D03 FeCo₃ by DFT-r2SCAN → total magnetic moment per atom 2.14 μ_B/atom
monoclinic RbNa₂GeF₈ [P2/m, No. 10] by DFT-r2SCAN → total magnetic moment per atom 0.00 μ_B/atom
filled skutterudite UPt₄Ge₁₂ by DFT-r2SCAN → total magnetic moment per atom 0.12 μ_B/atom
hexagonal CrNb₃Se₆ [P6₃22, No. 182] by DFT-r2SCAN → total magnetic moment per atom 0.30 μ_B/atom
LiCuVO4 [Imma] by DFT-r2SCAN → total magnetic moment per atom 0.00 μ_B/atom; vs experimental value: saturation moment per atom = 0.1643 μB (single crystal, in a saturating field, along c, 1.3 K, pulsed-field magnetisation)
monoclinic Mo₂Ni₈Pd [C2/m, No. 12] by DFT-r2SCAN → total magnetic moment per atom 0.35 μ_B/atom
rhombohedral Mn₄Fe₈GeSi₃ [R-3m, No. 166] by DFT-r2SCAN → total magnetic moment per atom 0.00 μ_B/atom
trigonal AgCrMo₂O₈ [P-3m1, No. 164] by r²SCAN+U → total magnetic moment per atom 0.00 μ_B/atom